Al₂GaTi₅ (I4/mmm) by r2SCAN => electrons per atom (filled shells, Al 3p) 2.5, band centre from the Fermi level (filled shells, Al 3p) -2.98 eV
VBiCa₂O₆ (Cmc2₁) by HSE06 => computed band gap 4.2 eV
La2Pd4CuSn3 (P-4m2) by r2SCAN => wavelength (dip in reflectance) 400 nm, reflectance (dip in reflectance) 32 %
Fr2KMo3F12 (R-3m) by HSE06 => computed band gap 3.3 eV
Ir₂NiBa (R3m) by r2SCAN => mean Bader charge (Ba) 1.32 e, mean Bader charge (Ni) -0.06 e, mean Bader charge (Ir) -0.63 e
ScY₃Si₂C (Immm) by r2SCAN => bulk modulus 87 GPa
Ga₂ScRbCl₆ (R3) by r2SCAN+rVV10 => energy above hull 143 meV/atom, cohesive energy 3.65 eV/atom, density 2.72 g/cm³
Bi₂Ag₃Sr (C2/m) by r2SCAN+rVV10 => plasma frequency 2.76 eV, rms Fermi velocity 5.08 ×10⁵ m/s, resistivity times mean free path 36.2 ×10⁻¹⁶ Ω m², lowest plasma frequency 1.80 eV, highest plasma frequency 3.81 eV, resistivity times mean free path along best axis 21.3 ×10⁻¹⁶ Ω m²
Ir5B4 (P63/mmc) by r2SCAN => bulk modulus 317 GPa [experiment: Ir5B4 (I41/a): bulk modulus = 310 GPa (powder, synchrotron XRD in diamond anvil cell)]
VRa₄N₄ (P1̄) by r2SCAN+rVV10 => nearest neighbours (V–N) 1.81 Å, nearest neighbours (Ra–N) 2.68 Å
Au₅V (Cmmm) by r2SCAN => nearest neighbours (Au–Au) 2.84 Å, nearest neighbours (V–Au) 2.84 Å
BaAmP₂O₈ (C2/c) by r2SCAN => hole mass (at 4° from c) 5.6 m_e, hole mass (at 4° from the normal to the bc plane) 32 m_e
CuP10 (P-1) by r2SCAN+rVV10 => hole mass (at 18° from the normal to the ac plane) 0.56 m_e, hole mass (at 5° from [10−1]) 2.2 m_e, hole mass (at 31° from a) 27 m_e
BiY₆P₂Se₃ (C2/m) by r2SCAN+rVV10 => wavelength (dip in reflectance) 670 nm, reflectance (dip in reflectance) 18 %
Be₂ZnS₃ (Fdd2) by r2SCAN => gap slope with pressure -24.9 meV/GPa, computed gap slope with log volume 2.25 eV, computed least direct gap slope with log volume 2.25 eV, hydrostatic bulk modulus 90.3 GPa
Hf₃K₂OF₁₂ (R3̄m) by r2SCAN => elastic constant (C11) 179 GPa, elastic constant (C12) 66.5 GPa, elastic constant (C13) 24.9 GPa, elastic constant (C33) 72.8 GPa, elastic constant (C44) 26.1 GPa, elastic constant (C14) -2.2 GPa
Ni₄TiZr₂As₄ (Pm) by r2SCAN => computed band gap 0.0 eV
AgGa4Al7 (P-3m1) by r2SCAN => interband ε2 (3 eV) 6.8, interband ε2 (5 eV) 1.4
AgCuZr₄ (P4/mmm) by r2SCAN => absorption of a small sphere in water (400 to 700 nm) 13 μm²/μm³, absorption of a small sphere in water (700 to 1350 nm) 4.4 μm²/μm³
Nb₂Cr₃Fe₃Li₄O₁₆ (Cm) by r2SCAN+U => nearest neighbours (Li–O) 1.78 Å, nearest neighbours (Nb–O) 1.93 Å, nearest neighbours (Cr–O) 1.94 Å, nearest neighbours (Fe–O) 1.94 Å
Pd2CuSn (P4/mmm) by r2SCAN => electrons per atom (filled shells, Sn 5p) 2.7, band centre from the Fermi level (filled shells, Sn 5p) -4.47 eV
Al₆Ca₄O₁₂Te (I4̄3m) by r2SCAN => bulk modulus 94 GPa
CeLaO₂S (P3m1) by r2SCAN => effective density of valence states at 300 K 2.1e+21 per cm³, distance to the next valence band of its spin 2.58 eV, distance to the valence top of the other spin 2.60 eV
SrSn3Sb4 (Pnma) by HSE06 => computed band gap with spin-orbit coupling 0.00 eV